DFT results

crystal, symmetry, case, functional, remark, V/N [Å^3/atom], observed
Ru2CoAgAl6, Amm2, pressurized to 15 GPa, PET-OMAD-S (machine-learned potential), -, 12.6, -
LaAlGeN2O2, P3m1, -, DFT (r2SCAN), -, 14.6, -
IrSbTe, Pmn21, -, MACE-MPA-0 (machine-learned potential), -, 23.5, -
TaPd3Rh5, Imm2, -, hybrid DFT (HSE06), -, 14.3, -
MnNiZn2, I4/mmm, pressurized to 3 GPa, vdW-DF, -, 13.1, -
Sc2YAlO6, R-3, -, DFT (r2SCAN), -, 11.8, -
Ba2YAuO6, P4/mmm, P4/mmm atomic arrangement with 33% mixed pairs, r2SCAN+D3(BJ)-ATM, -, 15.3, -
LiSmPd2P2, P-3m1, +1.2% strain applied along the [1-100] axis, DFT-PBEsol, -, 16.0, -
Fe2PtAlC, P4/mmm, -, DFT-PBEsol, -, 11.6, -
ZnPd3, P63/mmc, -, hybrid DFT (HSE06), -, 14.7, -
Fr3CuAg2P2, C2/m, -, PET-MAD-S 1.6 (machine-learned potential), -, 32.4, -
SnPt3Te8, P-3m1, -, rev-vdW-DF2, -, 26.4, -
Cs3Au2I, C2/m, C2/m atomic arrangement, DFT (r2SCAN), -, 52.0, -
Ta3Ag, Pm-3n, -, OFR2, -, 17.4, -
Pb2Pd3O5, Cmmm, pressurized to 15 GPa, DFT-PBEsol, -, 12.6, -
ordered Si1.5Sn0.5C, P3m1, +0.75% biaxial strain parallel to (0001), hybrid DFT (HSE06), -, 15.3, -
Co5Cu7, Cmmm, -, hybrid DFT (HSE06), doubtful, 12.2, -
PdCu2Zn2, R-3m, -, r2SCAN+SOC, -, 12.9, -
Mg4Pd3In, P4/mmm, +2.4% strain applied along the [001] axis, PET-MAD-S 1.6 (machine-learned potential), -, 17.1, -
C13H11Br2N2Sb, Cm, +1% biaxial strain parallel to (001), DFT (r2SCAN), -, 13.2, "unstrained C13H11Br2N2Sb (Cm): volume 12.23 Å³/atom (120 K, diffraction)"
cadmium metagermanate, R-3c, pressurized to 10 GPa, PET-OMAD-S (machine-learned potential), -, 9.9, CdGeO3 (C2/c) at ambient pressure: volume 12.98 Å³/atom (diffraction)
Ta2WMo6, C2/m, -, MACE-MPA-0 (machine-learned potential), -, 16.2, -
AgCd2GaO4, C2, -, DFT-PBEsol, -, 14.8, -
Ge3SeTe2, Pmmn, +2.4% strain applied along the [100] axis, PET-OMat-S (machine-learned potential), -, 26.8, -
carbon dioxide, P42/mnm, pressurized to 1 GPa, PBEsol+D3, -, 12.3, "CO2 (Pa-3) at ambient pressure: volume 14.82 Å³/atom (150 K, diffraction)"
C4O2S4, P21/c, -, r2SCAN+D3(BJ), -, 16.7, "volume 17.27 Å³/atom (293 K, diffraction)"
BiNi2GaO6, R3, -3.6% biaxial strain parallel to (11-20), DFT-PBEsol, -, 10.1, -
InBiSb2O8, I-4, -, DFT-PBEsol, -, 12.6, -
Ag2HgSiSSe3, Cm, -, DFT-PBEsol, -, 24.2, -
Nb11W, Immm, -0.75% strain applied along the [010] axis, DFT (r2SCAN), -, 17.8, -
Co2Ag, I4/mmm, -, DFT-PBEsol, -, 12.6, -
Cu6GeWSe8, F-43m, -, PET-OMAD-S (machine-learned potential), -, 21.1, -